compound & space group & system & theory & ionization energy [eV] & observed \\
\hline
MgHg2STe2 & P3m1 & (11-20) surface, 8.9 Å film & r2SCAN & 5.64 & - \\
wurtzite MgTe & P63mc & (10-10) surface, 11.9 Å film & r2SCAN+D4 & 6.06 & - \\
KO3Cl(1 0 0) slab & Pnma, orthorhombic & 13.8 Å film & r2SCAN & 6.80 & - \\
In3GaAs4(0 1 0) slab & Cm, monoclinic & 10.6 Å film & PBEsol & 4.88 & - \\
gamma-CuBr & F-43m & (110) surface, 6.1 Å film & PBEsol+D3(BJ) & 5.21 & - \\
vacancy-ordered double perovskite Cs2PbCl6 & Fm-3m & (110) surface, 11.5 Å film & PBE & 7.25 & - \\
cuprite (Cu2O) & - & (1 1 1)-oriented surface, 4.9 Å film & PBE & 5.17 & ionisation energy 5.78 eV ((111) face, 90 K, 6 eV laser photoemission) \\
galena (PbS) & - & (0 0 1)-oriented surface, 18.1 Å film & r2SCAN+rVV10 & 4.59 & PbS (Fm-3m): ionisation energy 5 eV (photoemission threshold) \\